DFT-PBE predicts that rhombohedral GeSi₁₃ [#160] (-3% uniaxial strain along [1-100]) has an atomic volume of 20.3 Å3/atom.
DFT-PBEsol gives monoclinic GeO₈SiZr₂ [#12] an atomic volume of 10.7 Å3/atom.
CHGNet 0.3.0 (machine-learned potential) gives tetragonal Ba₂O₆SnTi [#123] (+1% biaxial strain in the (110) plane) an atomic volume of 14.1 Å3/atom.
DFT-PBE predicts that monoclinic MnS₂Sn [#12] has an atomic volume of 20.9 Å3/atom.
DFT (r2SCAN) gives rhombohedral BiO₃Ru [#161] (+1.2% uniaxial strain along [0001]) an atomic volume of 12.2 Å3/atom.
rev-vdW-DF2 gives orthorhombic SSe₃Zn₄ [#25] (at 4 GPa) an atomic volume of 18.9 Å3/atom.
GFN1-xTB (tight binding) predicts that tetragonal Ge₂SiSn [#115] (+3.6% uniaxial strain along [001]) has an atomic volume of 25.7 Å3/atom.
DFT-PBE predicts that Pb2Hg2SeTe3 [Cm] (-1.2% uniaxial strain along [010]) has an atomic volume of 36.0 Å3/atom.
In experiments on Na2Ge2Se5 (Cmcm), the volume is 27.66 Å³/atom (diffraction). MACE-MPA-0 (machine-learned potential) predicts that Na2Ge2Se5 [Cmcm] has an atomic volume of 28.9 Å3/atom.
MACE-MPA-0 (machine-learned potential) predicts that BaCaCd2O4 [P4/mmm] has an atomic volume of 16.5 Å3/atom.
DFT (LDA) gives tetragonal HfNb₂O₆ [#139] an atomic volume of 10.1 Å3/atom.
DFT-PBEsol gives B2 CdNd (+1% biaxial strain in the (110) plane) an atomic volume of 27.9 Å3/atom.
rigid-ion Morse (force field) gives rhombohedral MgO₂Zn [#160] (+0.8% biaxial strain in the (0001) plane) an atomic volume of 12.0 Å3/atom.
DFT (LDA) gives tetragonal N₃Sc₂Y [#123] an atomic volume of 12.0 Å3/atom.
PET-OMAD-S (machine-learned potential) gives ZrTiSi4 [F222] (+2.4% biaxial strain in the (001) plane) an atomic volume of 15.7 Å3/atom.
rev-vdW-DF2 gives trigonal Mo₂NbReS₈ [#156] (-1.5% biaxial strain in the (0001) plane) an atomic volume of 17.6 Å3/atom.
As measured, AsNb (I41md) has a volume of 17.39 Å³/atom (diffraction). PET-OMAD-S (machine-learned potential) predicts that tetragonal AsNb [#109] has an atomic volume of 17.2 Å3/atom.
When unstrained AlO3Y (P63/mmc) is measured, the volume is 12.34 Å³/atom (diffraction). PET-OMat-S (machine-learned potential) gives rhombohedral AlO₃Y [#167] (+3% biaxial strain in the (0001) plane) an atomic volume of 10.8 Å3/atom.
DFT (LDA) gives trigonal Al₃B₂GaN₆ [#156] an atomic volume of 9.0 Å3/atom.
As measured, unstrained Au (P63/mmc) has a volume of 17.77 Å³/atom (diffraction). PBE+D3 predicts that hcp Au [#194] (-0.8% biaxial strain in the (11-20) plane) has an atomic volume of 17.2 Å3/atom.
DFT-PBE gives cubic KLaMgO₆W [#216] an atomic volume of 12.6 Å3/atom.
DFT-PBEsol gives rhombohedral AuInTe₂ [#166] an atomic volume of 25.8 Å3/atom.
Experimentally, unstrained AlN (P63mc) has a volume of 10.43 Å³/atom (diffraction). DFT-PBE gives 2H-AlN (-1.6% biaxial strain in the (10-10) plane) an atomic volume of 10.4 Å3/atom.
PBE+D3(BJ) predicts that monoclinic PtSTe [#10] (Pm order with 67% unlike pairs) has an atomic volume of 21.2 Å3/atom.
DFT (LDA) gives orthorhombic BiGaIn₂Sb₂ [#44] (-4.5% uniaxial strain along [001]) an atomic volume of 32.7 Å3/atom.
As measured, TeZn (F-43m) has a volume of 28.22 Å³/atom (diffraction). PBE+D3 gives cubic TeZn an atomic volume of 29.3 Å3/atom.
DFT-PBEsol predicts that orthorhombic As₂CdLaLi [#47] (at 5 GPa) has an atomic volume of 19.7 Å3/atom.
DFT-PBE predicts that orthorhombic As₃Co₃HoMn₂ [#63] has an atomic volume of 14.9 Å3/atom.
Tersoff (force field) predicts that trigonal GeSi [#156] (+0.5% uniaxial strain along [1-100]) has an atomic volume of 21.3 Å3/atom.
As measured, F3KMg (Pm-3m) has a volume of 12.70 Å³/atom (diffraction). PET-MAD-S 1.6 (machine-learned potential) gives perovskite F₃KMg [#221] an atomic volume of 12.6 Å3/atom.
r2SCAN+D4 predicts that hexagonal Ga₂InP₃ [#186] has an atomic volume of 21.8 Å3/atom.
r2SCAN+rVV10 gives rhombohedral GeSc₂Se₂Te₂ [#166] an atomic volume of 28.9 Å3/atom.